{"compound": "tetragonal VNb2TaC4", "space_group": "P4/mmm", "system": "Hf on the Nb site, 1 in 8", "method": "OFR2", "remark": "doubtful: the cells may differ in a second way, such as a distortion that only some of them made, so their differences needn't come from the stated change", "N(E) within ~0.4 eV of EF [states/eV per atom]": 0.442}
{"compound": "orthorhombic MgTi4N5(001) slab", "space_group": "Immm", "system": "7.5 Å film", "method": "DFT (PBEsol)", "work function φ [eV]": 3.29}
{"compound": "V2Ru3Ge2", "space_group": "R3m", "method": "PET-OMAD-S (machine-learned potential)", "elastic stiffness constant C44 [GPa]": 76.80, "VRH Poisson's ratio": 0.319, "polycrystalline P-wave velocity [km s⁻¹]": 6.064, "vt (polycrystal) [km s⁻¹]": 3.125, "θD^el [K]": 429.8}
{"compound": "alpha-MoB2", "space_group": "P6/mmm", "system": "Cr substituting for Mo, 1 in 8", "method": "DFT (PBEsol)", "remark": "doubtful", "total magnetization of the cell [Bohr magnetons]": 1.393}
{"compound": "orthorhombic MgRhIn2(001) slab", "space_group": "Cmcm", "system": "12.6 Å film", "method": "DFT (PBEsol)", "work function φ [eV]": 3.89}
{"compound": "orthorhombic Be2Zn2STe3", "space_group": "Pmm2", "method": "r2SCAN meta-GGA", "theoretical band gap [eV]": 1.97}
{"compound": "orthorhombic Sc2CoRh3Sn2", "space_group": "Fmmm", "method": "r2SCAN meta-GGA", "formation energy [eV/atom]": -0.69}
{"compound": "As3Se4", "system": "ultrathin sheet", "method": "DFT (PBEsol)", "work function φ [eV]": 4.52}
{"compound": "cubic NpNi2", "space_group": "Fd-3m", "system": "Fe on the Ni site, 25% Fe", "method": "mBEEF", "remark": "doubtful: the run may have ended in a false, metastable or unconverged electronic or spin state", "N(E) within ~0.4 eV of EF [states/eV per atom]": 2.305, "spin polarization near EF [%]": 8.24, "total magnetization of the cell [Bohr magnetons]": 1.898, "largest atomic spin magnetic moment [Bohr magnetons]": 1.088}
{"compound": "tetragonal SrAu2Ge2", "space_group": "P4/nmm", "method": "DFT (PBEsol)", "lowest optical phonon frequency at Γ (imaginary shown as negative) [cm-1]": 32.29}
{"compound": "Ni6In2C", "space_group": "Fm-3m", "method": "mBEEF", "N(E) within ~0.2 eV of EF [states/eV per atom]": 0.630}
{"compound": "tetragonal YC2", "space_group": "I4/mmm", "system": "Se substituting for C, 1 in 16", "method": "DFT (PBEsol)", "N(E) within ~0.4 eV of EF [states/eV per atom]": 0.242}
{"compound": "rhombohedral Mg2Al3GaO8", "space_group": "R-3m", "method": "DFT (PBEsol)", "remark": "doubtful", "directionally averaged hole effective mass (harmonic mean) [m_e]": 2.155}
{"compound": "orthorhombic RhPt3In(001) slab", "space_group": "Cmcm", "system": "5.9 Å film", "method": "HSE12", "theoretical band gap [eV]": 0.00}
{"compound": "trigonal BaVAsO6(11-20) slab", "space_group": "P312", "system": "10.0 Å film", "method": "HISS", "IP [eV]": 9.12}
{"compound": "tetragonal FeCoPtNi5", "space_group": "P4/mmm", "system": "Zn on the Pt site, 1 in 4", "method": "r2SCAN meta-GGA", "N(E) within ~0.4 eV of EF [states/eV per atom]": 0.800, "spin polarization near EF [%]": -63.80, "total magnetization of the cell [Bohr magnetons]": 34.68, "largest atomic spin magnetic moment [Bohr magnetons]": 3.175}
{"compound": "Mg3BN3", "space_group": "P4/mmm", "system": "Co substituting for B, 1 in 8", "method": "optB86b-vdW+SOC", "remark": "doubtful", "total magnetization of the cell [Bohr magnetons]": 0.252, "largest atomic spin magnetic moment [Bohr magnetons]": 1.375, "magnitude of the largest atomic orbital magnetic moment [Bohr magnetons]": 0.014}
{"compound": "tetragonal CoNi2Pt2Pd", "space_group": "I-4m2", "method": "HSE06 hybrid DFT", "theoretical band gap [eV]": 0.00}
{"compound": "beta-TaNO", "space_group": "P21/c", "system": "Hf on the Ta site, 1 in 8", "method": "r2SCAN meta-GGA", "theoretical widest gap in the density of states around EF [eV]": 2.341, "theoretical HOMO-LUMO energy gap ΔEHL [eV]": 0.000, "experimental value": "undoped TaNO (P21/c): band gap = 2.37 eV (powder, optical)"}
{"compound": "monoclinic LaRuSi2", "space_group": "P21/m", "system": "Pt on the Ru site, 1 in 8", "method": "HSE06 hybrid DFT", "ΔE_sub [eV]": -0.61}
{"compound": "tetragonal PtAu3(110) slab", "space_group": "P4/mmm", "system": "6.1 Å film", "method": "r2SCAN meta-GGA", "avg. NN distance rNN [Å]": 2.807, "distance between the top and bottom atomic planes of the slab [Å]": 4.173, "minimum atomic pair distance r_min [Å]": 2.750}
{"compound": "trigonal Hf3Rh2PdAl3", "space_group": "P31m", "system": "neutral Al antisite on the Rh site, 27-atom cell", "method": "r2SCAN meta-GGA", "N(E) within ~0.4 eV of EF [states/eV per atom]": 0.387}
{"compound": "tetragonal Ag4Cu", "space_group": "P4/mmm", "method": "r2SCAN+rVV10", "N(E) within ~0.2 eV of EF [states/eV per atom]": 0.267}
{"compound": "monoclinic RhPt8Al2(100) slab", "space_group": "C2/m", "system": "13.3 Å film", "method": "r2SCAN+SOC", "work function φ [eV]": 4.91}